Computed values

Task: estimate the PBEsol result for zircon-type ScPO4 (I41/amd) (+0.75% uniaxial strain along [110]) (remark: doubtful).
Answer: average electron effective mass 2.36 m_0

Q: What does PBE+U give for orthorhombic FeNa4B2O6 (Pnnm, No. 58)?
A: The lattice parameter a is 8.736 Å, the unit cell dimension b is 11.45 Å and the unit cell dimension c is 3.288 Å.

Q: What does LDA give for a two-dimensional structure of Ga2SeTe2 (using the Sc2SeTe2 cell parameters)?
A: The lowest ω_opt(Γ) (< 0 if imaginary) is -87.28 cm⁻¹.

Task: estimate the PBEsol+D3(BJ) result for a two-dimensional structure of Bi2Te2Se.
Answer: hole effective mass (harmonic mean over directions) 0.312 m_0

Q: What does PBEsol give for hcp yttrium (P63/mmc, No. 194)?
A: The mean density of states in a window of roughly ±0.2 eV centred on EF is 1.943 states/eV per atom and the average Fermi velocity is 2.783 10⁵ m/s.

Task: estimate the LDA result for indium arsenide (uniaxial strain ∥ [111]: +1.5%) (remark: without LO-TO splitting).
Answer: highest Γ-point phonon frequency 213 cm⁻¹
When unstrained InAs (F-43m) is measured, the highest zone-centre phonon is 217 cm⁻¹ (at room temperature, by Raman scattering).

Task: estimate the PBE0@PBE result for low-cristobalite AlPO4 (C2221).
Answer: theoretical band-gap energy 8.14 eV
As measured, AlPO4 (phase not stated) has an optical gap of 8.1 eV.

Q: What does PBEsol give for orthorhombic Co2RuNb (Pmm2, No. 25) (uniaxial strain ∥ [100]: +0.5%)?
A: The average volume per atom is 12.5 Å^3/atom.

Task: estimate the PBEsol result for rock-salt germanium selenide (Fm-3m, No. 225).
Answer: average volume per atom 21.5 Å^3/atom
In the lab, GeSe (Pnma) shows a volume of 22.57 Å³/atom (diffraction).

Task: estimate the MACE-MPA-0 (machine-learned potential) result for tetragonal TaP2SbO10 (P4mm, No. 99) (remark: without LO-TO splitting).
Answer: highest Γ-point phonon frequency 1147 cm⁻¹

Q: What does r²SCAN+D3(BJ) give for cubic GaAgK2Cl6 (Fm-3m, No. 225)?
A: The theoretical band-gap energy is 1.18 eV.

Q: What does WC give for monoclinic Ga2CdZn2GeO8 (Cm, No. 8) (uniaxial ε_[010] = -1.5%, ε⊥ = 0)?
A: The average electron effective mass is 0.16 m_0.

Q: What does r²SCAN+D3(BJ) give for tetragonal SnCuO2 (P4mm, No. 99) (remark: doubtful: it relaxed to a cell whose proportions differ from the given one's by over 8%)?
A: The average volume per atom is 15.9 Å^3/atom.

Q: What does PBEsol give for tetragonal HfZrO4 (P-4m2, No. 115)?
A: The K0 is 195 GPa.

Task: estimate the r2SCAN result for trigonal NbTaC (P-3m1, No. 164) ((11-20) in-plane biaxial strain of +1.5%).
Answer: average volume per atom 14.3 Å^3/atom

Task: estimate the PBEsol result for tetragonal MnPt (P4/mmm, No. 123) ((110) in-plane biaxial strain of -0.5%) (remark: not the ground state).
Answer: lattice strain perpendicular to the (110) planes 0.550 %